Computed values

Task: estimate the hybrid DFT (HSE06) result for Ba2(NO3)(OH)3 [P-62m].
Answer: volume per atom 13.4 A^3/atom
In experiments on it, the volume is 13.09 Å³/atom (150 K, diffraction).

Task: estimate the DFT-PBE result for ScNiAl [Cmcm].
Answer: volume per atom 15.6 A^3/atom

Task: estimate the r2SCAN+U result for Cl6CrCuRb2 [No. 164].
Answer: volume per atom 25.2 A^3/atom

Q: What does DFT (r2SCAN) give for CrFe3O8Sr4 [No. 123]?
A: The volume per atom is 13.7 A^3/atom.

Task: estimate the DFT (r2SCAN) result for BiKSr [No. 129].
Answer: volume per atom 46.1 A^3/atom

Q: What does DFT (r2SCAN) give for AcCdInO4 [Pnma]?
A: The volume per atom is 14.4 A^3/atom.

Q: What does r2SCAN+rVV10 give for ordered HoOBr0.2Cl0.8 [No. 130]?
A: The volume per atom is 19.6 A^3/atom.

Task: estimate the DFT-PBE result for Mg7Nd [No. 59].
Answer: volume per atom 24.6 A^3/atom

Q: What does r2SCAN+rVV10 give for BiHfKS4 [No. 8]?
A: The volume per atom is 28.4 A^3/atom.

Task: estimate the r2SCAN+rVV10 result for H5Mg2Rh [No. 107].
Answer: volume per atom 8.9 A^3/atom

Q: What does DFT (r2SCAN) give for GaLuO4Sr [No. 62]?
A: The volume per atom is 15.3 A^3/atom.

Q: What does r2SCAN+rVV10 give for Cu2MnSe4Sn [No. 82]?
A: The volume per atom is 23.3 A^3/atom.

Q: What does DFT (r2SCAN) give for Gd2O6TiZn [No. 14]?
A: The volume per atom is 11.6 A^3/atom.

Task: estimate the r2SCAN+U result for F6FeLi3 [No. 148].
Answer: volume per atom 10.4 A^3/atom

Task: estimate the r2SCAN+rVV10 result for Cl2Cs2O4Os [No. 5].
Answer: volume per atom 26.8 A^3/atom

Task: estimate the DFT-PBE result for BF4Rb [No. 216].
Answer: volume per atom 20.3 A^3/atom
In experiments on BF4Rb (Pnma), the volume is 15.61 Å³/atom (diffraction).